{"formula": "SrInSiH", "sg": "P3m1", "xc": "GGA-PBEsol", "hole effective mass (harmonic mean over directions) [m_e]": 1.198, "polycrystalline shear modulus in the Voigt-Reuss-Hill approximation [GPa]": 35.64, "Young's modulus (Voigt–Reuss–Hill average) [GPa]": 85.84, "elastic tensor component C11 [GPa]": 129.2, "elastic tensor component C12 [GPa]": 39.88}
{"formula": "AlN", "sg": "Fm-3m", "case": "+1.2% shear strain between [110] and [001]", "xc": "MEAM (force field)", "E_strain [meV atom⁻¹]": 1.042, "τ_shear [GPa]": 3.253}
{"formula": "In3YSb2S6", "sg": "Cm", "xc": "r²SCAN", "remark": "without LO-TO splitting", "ω_max(Γ) [cm-1]": 269}
{"formula": "Zr2Si3", "sg": "Fdd2", "xc": "PET-OMAD-S (machine-learned potential)", "polycrystalline shear modulus in the Voigt-Reuss-Hill approximation [GPa]": 66.97, "Young's modulus (Voigt–Reuss–Hill average) [GPa]": 171.6, "Poisson's ratio from the Hill-averaged bulk and shear moduli": 0.281, "speed of sound (longitudinal, polycrystalline) [km s⁻¹]": 6.338, "polycrystalline transverse sound velocity [km s⁻¹]": 3.499, "Debye temperature from elastic constants [K]": 458.8}
{"formula": "Pb4S2SeTe", "sg": "Cm", "xc": "PET-OMAD-S (machine-learned potential)", "cell volume per atom [Å^3/atom]": 28.2}
{"formula": "BaMgCu2", "sg": "C2/m", "xc": "HSEsol", "calculated band gap [eV]": 0.00}
{"formula": "LaLiSTe", "sg": "R-3m", "xc": "GGA-PBEsol", "remark": "without LO-TO splitting", "ω_max(Γ) [cm-1]": 307}
{"formula": "TaNbCu3Ag3", "sg": "P4mm", "xc": "GGA-PBEsol", "DOS within ~0.2 eV of EF [states/eV per atom]": 0.369, "polycrystalline shear modulus in the Voigt-Reuss-Hill approximation [GPa]": 49.64, "Young's modulus (Voigt–Reuss–Hill average) [GPa]": 135.5, "elastic tensor component C11 [GPa]": 256.8, "elastic tensor component C12 [GPa]": 86.86, "elastic tensor component C13 [GPa]": 157.4}
{"formula": "In3Sn2PbSb3", "sg": "R3", "xc": "MACE-MPA-0 (machine-learned potential)", "polycrystalline shear modulus in the Voigt-Reuss-Hill approximation [GPa]": 11.50, "Young's modulus (Voigt–Reuss–Hill average) [GPa]": 30.39, "maximum zone-centre vibrational frequency of the computational cell [cm-1]": 110.8, "E_mix (ref. InSnSb and InPbSb, both P3m1) [meV atom⁻¹]": 4.291, "Poisson's ratio from the Hill-averaged bulk and shear moduli": 0.321, "speed of sound (longitudinal, polycrystalline) [km s⁻¹]": 2.512}
{"formula": "rhombohedral KNbO3", "case": "+1% uniaxial strain along [1-100]", "xc": "AM05", "remark": "doubtful: the cells may differ in a second way, such as a distortion that only some of them made, so their differences needn't come from the stated change", "calculated band gap [eV]": 2.13}
{"formula": "cristobalite-type BAsO4", "case": "-1.2% biaxial strain in the (110) plane", "measured": "unstrained BAsO4 (I-4): volume = 11.26 Å³/atom (diffraction)", "xc": "r²SCAN", "cell volume per atom [Å^3/atom]": 11.3}
{"formula": "Al4P2AsSb", "sg": "P-4m2", "xc": "PET-OMat-S (machine-learned potential)", "lowest zone-centre optic mode frequency (negative when imaginary) [cm-1]": 66.52, "direction-averaged lattice contribution to the thermal conductivity at 300 K [W/(m·K)]": 26.52, "lattice thermal conductivity perpendicular to the c axis at 300 K [W/(m·K)]": 30.92, "lattice thermal conductivity parallel to c (300 K) [W/(m·K)]": 17.72, "orientation-averaged phonon thermal conductivity at 300 K for isotopically pure material [W/(m·K)]": 26.80}
{"formula": "N", "sg": "C2/c", "xc": "rev-vdW-DF2", "smallest first-neighbour distance of nitrogen [Å]": 1.109, "maximum distance from N to its first-shell neighbors [Å]": 1.109}
{"formula": "Ti2In", "sg": "Cmcm", "xc": "r²SCAN", "remark": "without LO-TO splitting", "ω_max(Γ) [cm-1]": 271}
{"formula": "In6As5N", "sg": "P31m", "xc": "MACE-MPA-0 (machine-learned potential)", "cell volume per atom [Å^3/atom]": 26.7}
{"formula": "rutile SnO2", "case": "-3% biaxial strain in the (110) plane", "xc": "r²SCAN", "E_strain [meV atom⁻¹]": 42.29, "mean in-plane normal stress in the tension-positive convention [GPa]": -19.32}
{"formula": "NbRh5", "sg": "Cmmm", "case": "+2.4% biaxial strain in the (001) plane", "xc": "r²SCAN", "DOS within ~0.2 eV of EF [states/eV per atom]": 0.828, "E_strain [meV atom⁻¹]": 21.05, "mean in-plane normal stress in the tension-positive convention [GPa]": 9.248}
{"formula": "L12 Ag3In", "case": "+2.25% shear strain between [001] and [110]", "xc": "GGA-PBEsol", "remark": "without LO-TO splitting", "ω_max(Γ) [cm-1]": 159}
{"formula": "BaLu2Se3", "sg": "P-3m1", "xc": "GGA-PBEsol", "theoretical density [g/cm3]": 8.049, "mean nearest-neighbour distance [Å]": 2.860, "lattice parameter along the a axis [Å]": 4.058, "lattice parameter c [Å]": 10.47, "average Lu-site bond length (6 nearest neighbors) [Å]": 2.803}
{"formula": "BaSi", "sg": "Imma", "xc": "rev-vdW-DF2", "DOS within ~0.2 eV of EF [states/eV per atom]": 0.329, "average Fermi velocity [10⁵ m/s]": 5.621}
{"formula": "LuCuOS", "sg": "P4/nmm", "case": "at 5 GPa", "xc": "SevenNet-0+D3(BJ) (machine-learned potential)", "cell volume per atom [Å^3/atom]": 13.6}
{"formula": "Ag2Al2SSe3", "sg": "C2", "xc": "HSE", "calculated Eg (direct) [eV]": 2.513}
{"formula": "GeSb2Te4", "sg": "R3m", "xc": "optB88-vdW", "calculated band gap [eV]": 0.28}
{"formula": "InTiGa2", "sg": "P4/mmm", "xc": "r²SCAN", "lowest zone-centre optic mode frequency (negative when imaginary) [cm-1]": 107.4}